DFT results

According to PBEsol, Heusler MnFe2Si ([111] axis strained uniaxially by +1%) has a mean atomic volume of 10.6 A^3/atom. In experiments on unstrained MnFe2Si (Fm-3m), the volume is 10.92 Å³/atom (diffraction).
According to PBEsol, YTaO4 (yttrium tantalate) (I-4m2, No. 119) has a mean atomic volume of 14.6 A^3/atom. Measurements on YTaO4 (P2/c) find a volume of 12.21 Å³/atom (diffraction).
According to r2SCAN, MgScSe2I (I-4m2, No. 119) (4.5 GPa) has a mean atomic volume of 27.1 A^3/atom.
According to r2SCAN, ordered Ge0.75Si0.25O2 (C2/m, No. 12) ([001] axis strained uniaxially by -1.6%) has a mean atomic volume of 8.9 A^3/atom.
According to PBEsol, RuPdNi2Ge4 (Pm) has a mean atomic volume of 14.2 A^3/atom.
According to PBE, YInN2 (R-3m, No. 166) has a mean atomic volume of 13.9 A^3/atom.
At the PBEsol level, ordered Hf0.5Zr0.5GeO4 (P2, No. 3) (under biaxial strain of +1% in the (100) plane) shows a mean atomic volume of 12.3 A^3/atom.
According to LDA, antiperovskite ZnCNi3 has a mean atomic volume of 10.0 A^3/atom.
At the LDA level, rock-salt niobium carbide shows a mean atomic volume of 10.9 A^3/atom. Experiment gives NbC (Fm-3m) a volume of 11.16 Å³/atom (diffraction).
According to SCAN, Sb4S3Te3 (Immm) (at 8 GPa) has a mean atomic volume of 23.6 A^3/atom.
At the r2SCAN level, NiAg3 (I4/mmm, No. 139) shows a mean atomic volume of 15.5 A^3/atom.
According to PET-MAD-S 1.6 (machine-learned potential), indium antimonide-I ([111] axis strained uniaxially by +1%) has a mean atomic volume of 35.2 A^3/atom. As measured, unstrained InSb (F-43m) has a volume of 33.85 Å³/atom (diffraction).
According to SevenNet-l3i5 (machine-learned potential), antifluorite magnesium stannide (8 GPa) has a mean atomic volume of 22.9 A^3/atom. As measured, Mg2Sn (Fm-3m) at ambient pressure has a volume of 25.80 Å³/atom (diffraction).
At the rVV10 level, TiNbN2 (P4/mmm, No. 123) ([100] axis strained uniaxially by -1%) shows a mean atomic volume of 10.5 A^3/atom.
At the PBE level, NaLaZr2O6 (P4/mmm) (at 12 GPa) shows a mean atomic volume of 13.2 A^3/atom.
At the PBE level, ordered Si0.5Ge0.25Sn0.25 (P3m1, No. 156) ([11-20] axis strained uniaxially by +1.6%) shows a mean atomic volume of 25.2 A^3/atom.